Computed values

Within PBE+D3(BJ), the (0001) surface of beta-Si3N4 (P63/m) (4.4 Å film) is found to have an E_vac − E_CBM of 4.68 eV. In experiments on Si3N4 (amorphous), the electron affinity is 2.1 eV.
The (100) surface of Ga3PBi2 (Imm2) (4.2 Å film) was studied in r²SCAN+SOC, where its valence band maximum below the vacuum level equals 4.72 eV.
In2GaAl2N5 (Cm) was studied in PET-OMat-S+D3(BJ) (machine-learned potential), where its polycrystalline shear modulus in the Voigt-Reuss-Hill approximation equals 88.00 GPa, its E_VRH equals 223.1 GPa, its highest zone-center phonon frequency of the computed cell equals 716.5 cm^-1, its ΔE_mix vs. Cm Ga3Al2N5 and Cm In3Al2N5 equals 9.861 meV/atom, its Poisson's ratio (Voigt–Reuss–Hill average) equals 0.268 and its Vickers hardness predicted by an empirical model equals 13.29 GPa.
The neutral point defect Al_{Zr} (8-fold site) in Zr4Al3 (No. 65) (28-atom cell) was studied in rSCAN, where its near-Fermi-level density of states (DOS, window half-width ≈ 0.4 eV) equals 0.549 states/eV per atom.
ordered Zr0.5Ti0.5O2(0 1 0) (No. 11) (5.8 Å film) was studied in AM05 (remark: doubtful: it includes the strain energy of another functional's geometry), where its specific surface energy equals 0.36 J m⁻².
Within PET-OMAD-S+D3(BJ) (machine-learned potential), 2H-WSSe is found to have an atomic volume of 17.6 A^3/atom.
The neutral point defect v_{Al} in ordered Ga0.5Al0.5P (No. 122) (32-atom cell, from the pure elements) was studied in LDA (remark: doubtful: it includes the strain energy of another functional's geometry), where its formation enthalpy equals 4.92 eV.
M-yttrium orthotantalate(0 1 0) (No. 15) (16.6 Å film) was studied in BLYP (remark: doubtful: it includes the strain energy of another functional's geometry), where its specific surface energy equals 1.08 J m⁻².
SnF2 (Fm-3m) was studied in HSE06@PBE, where its computed E_g equals 4.35 eV.
Within r²SCAN+D3(BJ), trilithium bismuthide (Li3Bi) (No. 194) (remark: doubtful: it includes the strain energy of another functional's geometry) is found to have a heat of formation of -0.63 eV per atom. In the lab, Li3Bi (Fm-3m) shows a formation enthalpy of -230 kJ/mol.
Within r2SCAN, the neutral point defect Al_{In} (site 2 of 2) in In2GaAlP4 (No. 160) (32-atom cell) is found to have a mean radial displacement of the defect's first coordination shell (positive outward) of -0.132 Å and a largest atomic shift in the host crystal of 0.152 Å.
The (001) surface of WMo2Si6 (C222) (6.5 Å film) was studied in LDA, where its E_vac − E_F equals 4.48 eV.
The neutral point defect v_{Ga} in In2GaN3 (No. 44) (30-atom cell) was studied in PBEsol, where its mean radial displacement of the defect's first coordination shell (positive outward) equals 0.295 Å and its largest atomic shift in the host crystal equals 0.405 Å.
The point defect Ga_{Co} in Co2Pd (No. 164) (1 in 18) was studied in PET-OMat-S (machine-learned potential), where its energy of substitution equals -0.78 eV.
The neutral point defect Ge_{i} in GeSiCSn (No. 160) (28-atom cell) was studied in WC, where its near-Fermi-level density of states (DOS, window half-width ≈ 0.4 eV) equals 0.120 states/eV per atom.
Within PBE, cubic gallium monoarsenide(1 1 0) (6.1 Å film) is found to have an E_vac − E_CBM of 4.66 eV. Experiment gives the (110) surface of GaAs (F-43m) an electron affinity of 4.05 eV (single crystal, (110) face, cleaved surface).
B4 magnesium monoxide(10-10) (5.7 Å film) was studied in HSE06, where its computed minimum direct energy gap equals 4.510 eV. In the lab, bulk MgO (Fm-3m) shows a band gap of 7.8 eV.
Within PET-OMat-S (machine-learned potential), NiPt3GeSi3 (No. 6) is found to have a heat of formation of -0.56 eV per atom.
The (1 0 0) surface of platinum dibismuthide (PtBi2) (No. 139) (5.1 Å film) was studied in PBE, where its near-Fermi-level density of states (DOS, window half-width ≈ 0.2 eV) equals 0.408 states/eV per atom.
Within PBE, indium monoantimonide-I is found to have an incompressibility of 37 GPa. In experiments on it, the bulk modulus is 46.7 GPa.
ordered SnS1.25Se0.75 (No. 160) was studied in SCAN (remark: doubtful: it includes the strain energy of another functional's geometry), where its heat of formation equals -0.41 eV per atom.
FeB-type YNi(0 1 0) (No. 62) (10.3 Å film) was studied in PBEsol (remark: doubtful: it includes the strain energy of another functional's geometry), where its specific surface energy equals 1.43 J m⁻².
Within r2SCAN, the point defect Si_{N} in nitrate of soda (NaNO3) (No. 15) (1 in 6) is found to have a total magnetic moment per cell of 1 Bohr magnetons and a highest spin moment of any atom of 0.248 Bohr magnetons.
Within PBE, Zr4AlPb(11-20) (No. 187) (7.5 Å film) (remark: doubtful: it includes the strain energy of another functional's geometry) is found to have a specific surface energy of 1.44 J m⁻².
Within r2SCAN, the neutral point defect v_{Se} in ordered ZnS0.75Se0.25 (No. 38) (48-atom cell, from the pure elements) is found to have a formation enthalpy of 3.61 eV.
Within PW91, CoNiSi (No. 216) is found to have a near-Fermi-level density of states (DOS, window half-width ≈ 0.4 eV) of 1.293 states/eV per atom, a spin polarisation near the Fermi level of -57.59 % and a highest spin moment of any atom of 1.322 Bohr magnetons.
RuFe2Ni(1 1 0) (No. 123) (4.2 Å film) was studied in PBE (remark: doubtful), where its magnetization M equals 1.88 μB/atom.
Sc5Si3 (No. 193) was studied in PBE, where its near-Fermi-level density of states (DOS, window half-width ≈ 0.4 eV) equals 0.680 states/eV per atom.
The (0 1 0) surface of dicopper tin trisulfide (Cu2SnS3) (No. 9) (11.4 Å film) was studied in PBEsol, where its E_vac − E_CBM equals 4.85 eV.
α-potassium tetrahydridoborate(1 1 0) (No. 216) (7.1 Å film) was studied in RPBE+D3, where its E_vac − E_CBM equals 1.44 eV.
Within HSE06@PBE, the (0 0 1) surface of molybdomenite (lead(II) selenite) (19.2 Å film) is found to have a computed E_g of 4.18 eV. As measured, bulk PbSeO3 (P21/m) has a band gap of 3.17 eV.
Within PBE, a neutral O interstitial in Cr2V2O7 (C2/m) (33-atom cell, from the pure elements) is found to have a formation enthalpy of -0.44 eV.